Calculated properties

NiSn4 in P3121 by DFT-r2SCAN => calculated energy band gap 0.00 eV
LiBa4SbTe3 in P3m1 by DFT-HSE06 => calculated energy band gap 1.59 eV
RbCuZrS₃ in Cmcm, no. 63 by DFT-HSE06 => calculated energy band gap 1.50 eV; vs experiment: band gap 1.44 eV (diffuse reflectance)
LiAl₂SiB₃O₁₀ in P1̄, no. 2 by DFT-HSE06 => calculated energy band gap 8.19 eV
RbSn₁₂Te₁₂I in R3̄, no. 148 by DFT-HSE06 => calculated energy band gap 0.56 eV
ZrSn₂ in Cmcm, no. 63 by DFT-HSE06 => calculated energy band gap 0.00 eV
Pb₂Gd₂O₇ pyrochlore by DFT-HSE06 => calculated energy band gap 2.26 eV
PbGd15O24 in P1 by DFT-r2SCAN => calculated energy band gap 1.71 eV
NaMoAs in R3̄, no. 148 by DFT-HSE06 => calculated energy band gap 0.00 eV
MnIr₂ in I4/mmm, no. 139 by DFT-r2SCAN => calculated energy band gap 0.00 eV
Be₄MoN₄ in P6₃mc, no. 186, start: r²SCAN by GW (G₀W₀@r2SCAN) => calculated energy band gap 2.26 eV
Ba₂C₃ in C2/m, no. 12 by DFT-HSE06 => calculated energy band gap 0.79 eV
wurtzite-derived Zn2SbN3 in Cmc21 by DFT-HSE06 => calculated energy band gap 0.89 eV; vs experiment: Zn2SbN3 (alloy, P63mc): band gap 1.55 eV (film, 4.25 K, near-band-edge photoluminescence)
Li₃InO₃ in R3̄, no. 148 by DFT-HSE06 => calculated energy band gap 4.83 eV
La₄AgTe₁₂ in Cm, no. 8 by r2SCAN+rVV10 => calculated energy band gap 0.00 eV
Sr3Ta4O12F2 in R-3m by DD-RSH-CAM with spin-orbit coupling => calculated energy band gap 6.28 eV
okayamalite (Ca₂SiB₂O₇) by DFT-HSE06 => calculated energy band gap 7.72 eV
SrSiN₂ in I4̄2d, no. 122 by DFT-HSE06 => calculated energy band gap 4.64 eV; vs experiment: SrSiN2 (P21/c): optical gap 4.2 eV (roughly, at an unstated temperature)
AcCuTeS in P2₁/c, no. 14 by DFT-HSE06 => calculated energy band gap 1.40 eV
BeAlVO₄ in Pnma, no. 62 by DFT-HSE06 => calculated energy band gap 3.00 eV
CaY₆TcSi₈O₂₈ in P1, no. 1 by DFT-HSE06 => calculated energy band gap 3.72 eV
diarsenic pentoxide in C2/c, no. 15 by DD-RSH-CAM with spin-orbit coupling => calculated energy band gap 5.44 eV
tetragonal Cu₃AsS₄ by r2SCANh => calculated energy band gap 0.80 eV; vs experiment: band gap 1.2 eV
Ag3SbO4 in P4122 by DFT-HSE06 => calculated energy band gap 1.07 eV